Simulation summary

Formula; Space group; Case; Theory; Result; measured
1T-PtSe2; P-3m1; +1.5% isotropic strain within the (0001) plane; PBE+D3(BJ); "density of states within about 0.2 eV of the Fermi level 0.246 states/eV per atom; energy relative to the unstrained cell 5.286 meV/atom; mean in-plane stress, positive in tension 2.842 GPa"; -
NbRu2Al; P4/mmm; -1.2% uniaxial strain along [100]; DFT (PBE); "lattice constant c 6.117 Å; density 9.089 g/cm³; mean distance to the nearest neighbour 2.664 Å; shortest distance from Nb to its first shell of neighbours 2.694 Å; longest distance from Nb to its first shell of neighbours 2.694 Å; mean transverse strain 0.335 %"; -
CaF2-type CoSi2; -; -; AM05; volume 12 Å³ per atom; volume = 12.87 Å³/atom (diffraction)
orthorhombic SrSnO3; Pnma; +1% uniaxial strain parallel to [010]; revPBE+D3(BJ); hole mass (harmonic mean over directions) 2.217 m_e; -